How well do first-principles methods describe BaMgSbF (P4/nmm)?

Lattice constant c: calculated: DFT (r2SCAN) 9.831 Å | expt.: 9.818 Å (LaOAgS-type (1111) tetragonal, 293 K, powder XRD)
Lattice constant a: calculated: DFT (r2SCAN) 4.604 Å | expt.: 4.573 Å (LaOAgS-type (1111) tetragonal, 293 K, powder XRD)